DFT results

Calculations on YSc5WO12 (P1) (+2% isotropic strain within the (001) plane) with DD-r2SCANH yield a computed min. direct gap of 5.443 eV.

Calculations on KAgF2 (P63/mmc) (-1.5% biaxial strain in the (11-20) plane) with vdW-DF-cx yield a computed min. direct gap of 2.118 eV.

Calculations on MgCd2SeTe2 (Cm) (external pressure of 2 GPa) with evGW0@PBEsol yield a computed min. direct gap of 2.061 eV.

With HSE12, we obtain for CdMg3Te4 (Pmm2) a computed min. direct gap of 3.008 eV. Experimentally, CdMg3Te4 (alloy, F-43m) has a band gap of 2.8 eV (film).

Calculations on TiSe2Br2 (C2/m) (on the lattice of ZrSe2Br2) with evGW@r2SCAN yield a computed min. direct gap of 2.587 eV.

Calculations on MgCdS2 (R3m) (+0.75% isotropic strain within the (0001) plane) with PBEsol+D3(BJ) yield a computed min. direct gap of 2.036 eV.

With RS-DDH, we obtain for GaAl3N4 (P-43m) (-0.75% isotropic strain within the (001) plane) a computed min. direct gap of 5.003 eV. Experimentally, Al0.75Ga0.25N (alloy, wurtzite, P63mc) has a band gap of 5.25 eV (film, 300 K, deep-UV photoluminescence).

With DFT-HSE06, we obtain for Li2CdSiSe2Te2 (Fmm2) a computed min. direct gap of 1.817 eV and a m_h* (harmonic average over directions) of 0.671 m₀.

Calculations on wurtzite indium monoantimonide (-4.5% equibiaxial strain in (0001), other strain components zero) with DFT-HSE06 yield a computed min. direct gap of 0.672 eV, a strain energy per atom of 54.50 meV/atom and an average in-plane stress (tensile positive) of -6.082 GPa. Experiment gives unstrained InSb (zincblende, F-43m) a band gap of 0.17 eV (300 K).

Calculations on cadmium carbodiimide (R-3m) (-0.75% strain applied along the [1-100] axis) with DFT (LDA) yield a computed min. direct gap of 2.298 eV.

Calculations on Pb3MgGeTe5 (R3m) (lattice parameters set to Pb3MgSnTe5 values) with DFT-PBEsol yield a computed min. direct gap of 0.570 eV.

With DFT-r2SCAN, we obtain for Ba2BiNbO6 (R-3) a computed min. direct gap of 2.458 eV. In the lab, Ba2BiNbO6 (double perovskite, R-3) shows a smallest direct gap of 3.24 eV (film, UV-vis transmission and reflection).

With DFT-r2SCAN, we obtain for K2AsBr5 (C2) (on the lattice of K2SbBr5) a computed min. direct gap of 2.499 eV.

With PBEsol0, we obtain for SnSi2 (I41/amd) (+0.8% biaxial strain in the (110) plane) a computed min. direct gap of 1.171 eV.

Calculations on YZnPO (R-3m) (+4.5% shear, axes [1-100] and [11-20]) with DFT-HSE06 yield a computed min. direct gap of 1.933 eV, a strain energy per atom of 6.473 meV/atom and a σ_shear of 2.791 GPa.

Calculations on MgZnGeO4 (Imma) with DD-r2SCANH+SOC yield a computed min. direct gap of 5.585 eV.

Calculations on AlPSiS (P3m1) with HSE06+D3(BJ) yield a computed min. direct gap of 2.797 eV.

With B3PW91, we obtain for InGa5As6 (Pmm2) (lattice parameters set to InGa5P6 values) a computed min. direct gap of 2.140 eV.

Calculations on ZnPbF6 (R-3) (+1% strain applied along the [1-100] axis) with GW (G0W0@r2SCAN) yield a computed min. direct gap of 5.129 eV.

Calculations on α-cristobalite SiO2 (P43212) with DFT (LDA) yield a computed min. direct gap of 5.510 eV. Experiment gives SiO2 (P42/mnm) an optical gap of 8.75 eV (single crystal, 290 K, optical absorption threshold).

With HISS+SOC, we obtain for Au6As2O6SeS (R3) a computed min. direct gap of 2.450 eV.

Calculations on SiGe (P63mc) (+0.5% isotropic strain within the (10-10) plane) with DFT-HSE06 yield a computed min. direct gap of 1.281 eV, a strain energy per atom of 0.658 meV/atom and an average in-plane stress (tensile positive) of 0.987 GPa.

With DFT-HSE06, we obtain for RhAsSe (P213) (-1.5% biaxial strain in the (111) plane) a computed min. direct gap of 1.900 eV.

Calculations on Cs2RuO2Cl4 (I4/mmm) with DFT (LDA) yield a computed min. direct gap of 1.159 eV.

Calculations on In2Al2P3As (R3m) with HISS yield a computed min. direct gap of 2.182 eV.

With DFT-HSE06, we obtain for In5SnSb3Te (P1) (-1.2% strain applied along the [010] axis) a computed min. direct gap of 0.254 eV.

With PBEsol+D3(BJ), we obtain for Al4Se3S3 (Cm) (-1% strain applied along the [001] axis) a computed min. direct gap of 1.526 eV.

With DFT-HSE06, we obtain for In4GaPAs4 (R3m) a computed min. direct gap of 0.523 eV.

With DFT (LDA), we obtain for GaAl2P3 (I-4m2) (+2% equibiaxial strain in (001), other strain components zero) a computed min. direct gap of 1.571 eV.

Calculations on CaSnTe2 (R-3m) (lattice parameters set to SrSnTe2 values) with DFT (LDA) yield a computed min. direct gap of 1.034 eV.

With DFT-PBEsol, we obtain for zinc-blende BeS (F-43m) (-2% uniaxial strain along [110]) a computed min. direct gap of 5.334 eV.

Calculations on CsCaBN2 (I-4m2) with DFT-PBEsol yield a computed min. direct gap of 0.642 eV.